K2In4O7 [P-31m, no. 162] was studied in r2SCAN, where its average volume per atom equals 15.3 Å³/atom. NaPdH3 [Pm-3m] was studied in r2SCAN, where its formation enthalpy equals -0.30 eV/atom. Ba2PCl [R-3m, no. 166] was studied in G0W0@r2SCAN, where its min. E_g^dir (G0W0, r2SCAN start) equals 2.29 eV and its difference between the direct and fundamental band gaps (G0W0 from r2SCAN) equals 0.00 eV. BaPtSn [Pnma, no. 62] was studied in r2SCAN, where its compression modulus equals 64 GPa. Within r2SCAN, Li2Sr2Nb3O10 [I4/mmm, no. 139] is found to have a magnetic moment per atom of 0.00 Bohr magnetons per atom. Na2CdO2 [Pna2_1, no. 33] was studied in an optimally tuned hybrid (PBE-based), where its short-range HFX fraction α_SR (tuned) equals 25.4 % and its Wannier function spread (tuning orbital) equals 1.14 Å². Within r2SCAN, Ni6Fe3Si3O16 [C2, no. 5] is found to have a mass density of 5.31 g/cm3, an energy relative to the most stable decomposition products of 29 meV atom⁻¹ and a crystal binding energy relative to isolated atoms of 5.49 eV/atom. AcCl2F [P63/mmc] was studied in rev-vdW-DF2, where its mass density equals 5.12 g/cm3 and its energy relative to the most stable decomposition products equals 43 meV atom⁻¹. Within r2SCAN, Gd2NH3 [P-3m1, no. 164] is found to have a compression modulus of 124 GPa. K2RuSbO6 [P23, no. 195] was studied in r2SCAN, where its average volume per atom equals 14.5 Å³/atom. Within HSE06, MgTi2SnO6 [P-3, no. 147] is found to have a computed band gap of 2.59 eV. RhPS4 [C2/m, no. 12] was studied in PBE, where its formation enthalpy equals -0.36 eV/atom. KTlPb2S3 [P2_1/m, no. 11] was studied in r2SCAN+rVV10, where its average volume per atom equals 28.9 Å³/atom. Within r2SCAN, Co2FeInSe4 [I2_12_12_1, no. 24] is found to have an energy relative to the most stable decomposition products of 92 meV atom⁻¹ and a Fermi-level density of states of 0.46 per eV per atom. MoO3 (molybdic anhydride) [R3c, no. 161] was studied in r2SCAN, where its average volume per atom equals 13.5 Å³/atom. Experiment gives MoO3 (Pnma) a volume of 12.68 Å³/atom (diffraction). Sc3Ru3SiAs2 [P-62m, no. 189] was studied in r2SCAN, where its mass density equals 7.18 g/cm3, its crystal binding energy relative to isolated atoms equals 5.74 eV/atom and its Fermi-level density of states equals 0.259 per eV per atom. Within HSEsol, CsLiMgTe2 [I-4m2, no. 119] is found to have a computed band gap of 3.13 eV. NpAu2Ge2 [I4/mmm] was studied in r2SCAN, where its formation enthalpy equals -0.40 eV/atom. Within r2SCAN+rVV10, TlCdI3 [Pnma] is found to have a shear modulus of 10 GPa and a tensile modulus of 26 GPa. Within HSE06, Li2PbF6 (lithium hexafluoroplumbate(IV)) [P-31m, no. 162] is found to have a magnetic moment per atom of 0.00 Bohr magnetons per atom. TiTe2 (titanium(IV) telluride) [P-3m1, no. 164] was studied in r2SCAN+D4, where its average volume per atom equals 28.3 Å³/atom. Within r2SCAN, RbKGa3 [I4/mmm, no. 139] is found to have a shear modulus of 18 GPa and a tensile modulus of 44 GPa. Within r2SCAN, MgAl2Se4 [P3m1, no. 156] is found to have a mass density of 3.98 g/cm3, an energy relative to the most stable decomposition products of 51 meV atom⁻¹ and a crystal binding energy relative to isolated atoms of 3.83 eV/atom. Within r2SCAN+rVV10, Rb4PtC16Cl6 [Cm, no. 8] is found to have a magnetic moment per atom of 0.00 Bohr magnetons per atom. TlMgCl3 [Pm-3m] was studied in r2SCAN+rVV10, where its average volume per atom equals 24.1 Å³/atom. Within r2SCAN+rVV10, CsCo2S2 [I4/mmm, no. 139] is found to have a formation enthalpy of -0.75 eV/atom. Mn3S14 [P-1] was studied in PBE, where its formation enthalpy equals -0.28 eV/atom. AgSbBr4 [P2/m, no. 10] was studied in r2SCAN+rVV10, where its formation enthalpy equals -0.55 eV/atom. FeCoPt2 [Imm2, no. 44] was studied in r2SCAN+rVV10, where its largest atomic magnetic moment equals 3.38 μB, its magnetization equals 1.28 T, its magnitude of the spin polarisation P at the Fermi energy equals 42 % and its ferromagnetic stabilization energy relative to the lowest competing magnetic order equals 40 meV per magnetic atom. KCdSb [P4/nmm] was studied in HSE06, where its computed band gap equals 0.34 eV. Within r2SCAN+U, double perovskite La2FeCrO6 [R-3] is found to have an average volume per atom of 12.0 Å³/atom. Within r2SCAN, AuPb3 [Pm-3m, no. 221] is found to have an average volume per atom of 27.2 Å³/atom. In experiments on AuPb3 (I-42m), the volume is 26.27 Å³/atom (diffraction).